Formula, Symmetry, System, Method, Atomic volume [Å^3/atom], lab value
beta-Sn3N4, P63/m, -, DFT (PBE), 17.2, -
Ga4NPAs2, R3m, -, PET-MAD-S 1.6 (machine-learned potential), 19.1, -
WTeO3Se3, Cmm2, at 2 GPa, PET-OMAD-S (machine-learned potential), 24.7, -
ScTaO4, P-4m2, at a pressure of 3 GPa, DFT-LDA, 10.0, -
Al2PAs, Cc, -, DFT (PBEsol), 21.6, -
Pb3Si3N8, P-6, -, PET-OMat-S (machine-learned potential), 14.1, -
Ca2LaNbO6, P4/mmm, -, DFT (PBE), 16.0, -
Fe3Co3Ga2C, P4mm, -, DFT (PBE), 11.3, -
Sn, P43212, -, MACE-MPA-0 (machine-learned potential), 31.8, Sn (I41/amd): volume 27.05 Å³/atom (diffraction)
SiGe, Pmma, -3% biaxial strain in the (100) plane, DFT (PBEsol), 20.4, -
Pr2O3, P-3m1, -, SevenNet-0 (machine-learned potential), 16.1, Pr2O3 (P321): volume 15.40 Å³/atom (diffraction)
SrHfSb2Te2, P4mm, -, WC, 27.7, -
elpasolite Cs2NaYCl6, -, -, optB88-vdW, 30.5, volume 30.97 Å³/atom (diffraction)
ZrO2, P42/nmc, -0.5% uniaxial strain along [001], DFT (PBE), 11.4, unstrained ZrO2 (P42/nmc): volume 11.13 Å³/atom (diffraction)
TaW3S6Te2, P-6m2, -, PBE+D3(BJ), 19.2, -
BPO4, P1, -1% biaxial strain in the (001) plane, PET-MAD-S 1.6 (machine-learned potential), 9.8, unstrained BPO4 (P3121): volume 9.48 Å³/atom (diffraction)
Hf3TiO8, P-4m2, -, PET-OMat-S (machine-learned potential), 11.0, -
YAlN2, P3m1, under biaxial strain of -2.4% in the (0001) plane, DFT (PBEsol), 13.7, -
Sn3SeO6, P-1, -, rev-vdW-DF2, 16.4, -
GaAlP2, P-4m2, -, DFT-LDA, 19.9, -
CSi9, Cm, -, r2SCAN meta-GGA, 17.8, -
rock-salt PbTe, Fm-3m, +2.4% uniaxial strain along [001], GFN1-xTB (tight binding), 31.0, unstrained PbTe (Fm-3m): volume 33.90 Å³/atom (diffraction)
rock-salt LaAs, Fm-3m, at 1 GPa, r2SCAN meta-GGA, 29.4, LaAs (Fm-3m) at ambient pressure: volume 29.09 Å³/atom (diffraction)
Ga3AlO6, Cm, -, DFT (PBEsol), 10.2, -
SnCl4, C2/c, -, optB88-vdW, 26.9, -
CdCu2O3, P3m1, under biaxial strain of -0.8% in the (0001) plane, DFT (PBEsol), 12.5, -
B4N2AsP, P1, +1% uniaxial strain along [001], GFN1-xTB (tight binding), 10.2, -
YSc2In3N6, C2/m, -0.8% uniaxial strain parallel to [010], PET-OMAD-S (machine-learned potential), 12.4, -
CaCu5-type LaNi5, -, under biaxial strain of -1.5% in the (11-20) plane, DFT (PBEsol), 13.5, unstrained LaNi5 (P6/mmm): volume 14.46 Å³/atom (diffraction)
TaMoS2Te2, P-6m2, +1.6% uniaxial strain parallel to [0001], rev-vdW-DF2, 21.8, -
zinc-blende ZnSe, -, -, DFT (PBE), 23.6, volume 22.76 Å³/atom (diffraction)
HfSi5C5Sn, P3m1, -, DFT (PBEsol), 12.9, -